Calculated properties

- Ni₂Se₃ in #148, under biaxial strain of -0.5% in the (0001) plane: r²SCAN length of lattice vector a 6.169 Å, length of lattice vector c 15.72 Å, theoretical density 6.811 g/cm³, average nearest-neighbour interatomic distance 2.402 Å, shortest Se nearest-neighbour distance 2.395 Å, longest Se bond length in the first coordination shell 2.456 Å
- VRh in #65, under biaxial strain of -2% in the (001) plane: r²SCAN length of lattice vector a 5.623 Å, b 6.567 Å, length of lattice vector c 2.842 Å, theoretical density 9.737 g/cm³, average nearest-neighbour interatomic distance 2.455 Å, shortest Rh nearest-neighbour distance 2.607 Å
- stannite Cu2ZnGeSe4 in I-42m, +0.75% biaxial strain in the (110) plane: r²SCAN length of lattice vector a 5.584 Å, length of lattice vector c 11.27 Å, theoretical density 5.489 g/cm³, average nearest-neighbour interatomic distance 2.412 Å, shortest Se nearest-neighbour distance 2.400 Å, longest Se bond length in the first coordination shell 2.490 Å; vs experimental value: unstrained Cu2ZnGeSe4 (I-42m): a = 5.61 Å (reported as stannite, Cu/Zn disorder likely, X-ray diffraction); unstrained Cu2ZnGeSe4 (tetragonal stannite, I-42m): density = 5.5 g/cm³ (observed)
- CrV₂Te₄ in #12: GGA-PBEsol length of lattice vector a 13.82 Å, b 3.622 Å, length of lattice vector c 6.585 Å, theoretical density 7.479 g/cm³, average nearest-neighbour interatomic distance 2.641 Å, β angle of the conventional unit cell 116.5 degrees
- MgCdZnSnS₄ in #82: HSE06 length of lattice vector a 5.963 Å, length of lattice vector c 11.26 Å, theoretical density 3.724 g/cm³, average nearest-neighbour interatomic distance 2.452 Å
- AuBiO2 in C2/m: GGA-PBEsol length of lattice vector a 12.05 Å, b 3.600 Å, length of lattice vector c 6.627 Å, theoretical density 10.27 g/cm³, average nearest-neighbour interatomic distance 2.050 Å, β angle of the conventional unit cell 99.69 degrees
- Ga₄NP₂Sb in #6: r²SCAN length of lattice vector a 6.630 Å, b 3.778 Å, length of lattice vector c 6.696 Å, theoretical density 5.013 g/cm³, average nearest-neighbour interatomic distance 2.209 Å, β angle of the conventional unit cell 109.7 degrees
- Ta₂Cu₃ in #139: r²SCAN length of lattice vector a 2.769 Å, length of lattice vector c 18.48 Å, theoretical density 12.95 g/cm³, average nearest-neighbour interatomic distance 2.643 Å
- Pt3In7 in Im-3m: r²SCAN length of lattice vector a 9.517 Å, theoretical density 10.70 g/cm³, average nearest-neighbour interatomic distance 2.796 Å; vs experimental value: a = 9.42 Å (D8f)
- HfAuZn₄ in #191, -1.6% [0001] uniaxial strain: r²SCAN length of lattice vector a 4.325 Å, length of lattice vector c 5.785 Å, theoretical density 11.29 g/cm³, average nearest-neighbour interatomic distance 2.627 Å, shortest Zn nearest-neighbour distance 2.497 Å, longest Zn bond length in the first coordination shell 2.497 Å
- W₃Ti₂Si₂C₇ in #160, -2% [0001] uniaxial strain: r²SCAN length of lattice vector a 3.220 Å, length of lattice vector c 56.84 Å, theoretical density 7.686 g/cm³, average nearest-neighbour interatomic distance 1.961 Å, shortest Ti nearest-neighbour distance 1.970 Å, longest Ti bond length in the first coordination shell 2.122 Å
- KOsOBr4 in C2/m, -2.4% uniaxial strain along [001]: r2SCAN+D3(BJ) length of lattice vector a 13.09 Å, b 3.709 Å, length of lattice vector c 7.506 Å, theoretical density 5.388 g/cm³, average nearest-neighbour interatomic distance 2.427 Å, shortest Br nearest-neighbour distance 2.496 Å
- Mn₃FeB₃C in #6, under biaxial strain of +1.6% in the (001) plane: GGA-PBEsol length of lattice vector a 4.059 Å, b 2.932 Å, length of lattice vector c 5.345 Å, theoretical density 6.921 g/cm³, average nearest-neighbour interatomic distance 1.936 Å, shortest B nearest-neighbour distance 1.743 Å
- Pt₃HgIn₂ in #123, under biaxial strain of +3% in the (001) plane: r²SCAN length of lattice vector a 3.154 Å, length of lattice vector c 10.77 Å, theoretical density 15.74 g/cm³, average nearest-neighbour interatomic distance 2.828 Å, shortest Pt nearest-neighbour distance 2.793 Å, longest Pt bond length in the first coordination shell 3.154 Å
- SbOI₃ in #12: r2SCAN+D3(BJ) length of lattice vector a 14.51 Å, b 3.924 Å, length of lattice vector c 12.61 Å, theoretical density 5.469 g/cm³, average nearest-neighbour interatomic distance 2.504 Å, β angle of the conventional unit cell 118.7 degrees
- C₁₂H₁₂N₂Te₂ in #2: r2SCAN+D3(BJ) length of lattice vector a 6.705 Å, b 7.490 Å, length of lattice vector c 7.687 Å, theoretical density 2.311 g/cm³, average nearest-neighbour interatomic distance 1.218 Å, shortest H nearest-neighbour distance 1.081 Å
- Co₄PdNi in #38: r²SCAN length of lattice vector a 4.055 Å, b 2.570 Å, length of lattice vector c 13.19 Å, theoretical density 9.684 g/cm³, average nearest-neighbour interatomic distance 2.461 Å
- Ta₄Co₃ in #191: r²SCAN length of lattice vector a 4.867 Å, length of lattice vector c 4.914 Å, theoretical density 14.84 g/cm³, average nearest-neighbour interatomic distance 2.543 Å
- Mn₅Fe in #65: r²SCAN (remark: doubtful: two programs disagree under PBEsol) length of lattice vector a 3.887 Å, b 11.74 Å
- ordered Ta₂.₅Nb₀.₅Si₂ in #83: r²SCAN length of lattice vector a 6.691 Å, length of lattice vector c 3.506 Å, theoretical density 11.74 g/cm³, average nearest-neighbour interatomic distance 2.532 Å
- K₂AlF₆ in #164, pressurized to 15 GPa: r²SCAN length of lattice vector a 5.266 Å, length of lattice vector c 4.095 Å, theoretical density 3.700 g/cm³, average nearest-neighbour interatomic distance 1.937 Å, shortest F nearest-neighbour distance 1.769 Å, longest F bond length in the first coordination shell 1.769 Å
- germanium selenide in #194: r²SCAN length of lattice vector a 3.894 Å, length of lattice vector c 6.927 Å, theoretical density 5.535 g/cm³, average nearest-neighbour interatomic distance 2.838 Å, shortest Ge nearest-neighbour distance 2.838 Å, longest Ge bond length in the first coordination shell 2.838 Å; vs experimental value: GeSe (Pnma): density = 5.6 g/cm³
- C₆H₆O₄ in #4: r2SCAN+D3(BJ) length of lattice vector a 5.582 Å, b 7.028 Å, length of lattice vector c 7.523 Å, theoretical density 1.613 g/cm³, average nearest-neighbour interatomic distance 1.163 Å, β angle of the conventional unit cell 97.55 degrees; vs experimental value: a = 5.753, b = 7.029, c = 7.815 Å (single crystal, 173 K, single-crystal X-ray diffraction, on the paper's own axes)
- AgSe2O5 in C2/c, -4.5% biaxial strain in the (001) plane: r2SCAN+D3(BJ) length of lattice vector a 11.76 Å, b 5.327 Å, length of lattice vector c 7.831 Å, theoretical density 4.958 g/cm³, average nearest-neighbour interatomic distance 1.749 Å, shortest Se nearest-neighbour distance 1.672 Å